| crystal | symmetry | theory | result | expt. |
|---|---|---|---|---|
| orthorhombic VCrB3 | Cmcm, no. 63 | r2SCAN | number of electrons in occupied 3d states per V atom 3.9; normalized first moment of the occupied V 3d projected density of states about EF -2.66 eV; number of electrons in occupied 3d states per Cr atom 5.0; normalized first moment of the occupied Cr 3d projected density of states about EF -2.93 eV; number of electrons in occupied 2p states per B atom 2.6; normalized first moment of the occupied B 2p projected density of states about EF -5.59 eV | - |
| tetragonal Y2Pt4Ga3Si | P-4m2, no. 115 | r2SCAN | number of electrons in occupied 4p states per Ga atom 2.3; normalized first moment of the occupied Ga 4p projected density of states about EF -3.71 eV; number of electrons in occupied 3p states per Si atom 2.8; normalized first moment of the occupied Si 3p projected density of states about EF -4.09 eV | - |
| Sr3Fe2TiO9 | P-3m1 | r2SCAN+U | ΔEf -2.63 eV/atom | - |
| CaAg2ZnF8 | P-1 | r2SCAN shifted to the HSE06 gap | threshold energy for direct absorption of 1 per micrometer 2.90 eV; calculated onset energy in excess of the band gap Eg 0.04 eV; threshold energy for direct absorption of 10 per micrometer 3.06 eV; α_direct at λ = 589 nm 0.00 per μm; limiting efficiency of a 0.5-micrometre-thick solar cell based on the direct absorption spectrum 5.7 % | - |
| triclinic C32H36FeN4 | P-1, no. 2 | r2SCAN+rVV10 | bulk modulus K 14 GPa | - |
| monoclinic BiCrSe2 | P2_1/m, no. 11 | r2SCAN+rVV10 | number of electrons in occupied 6s states per Bi atom 1.9; normalized first moment of the occupied Bi 6s projected density of states about EF -10.88 eV; number of electrons in occupied 6p states per Bi atom 2.8; normalized first moment of the occupied Bi 6p projected density of states about EF -2.87 eV; number of electrons in occupied 3d states per Cr atom 4.8; normalized first moment of the occupied Cr 3d projected density of states about EF -2.49 eV | - |
| monoclinic K3Nd3P4S16 | C2/c, no. 15 | r2SCAN+rVV10 | V/N 26.6 Å^3/atom | volume 26.52 Å³/atom (220 K, diffraction) |
| Nb3Rh2Pt | P4/mmm | r2SCAN | distance between the nearest niobium and rhodium atoms 2.78 Å; nearest-neighbour Pt–Pt distance 2.83 Å | - |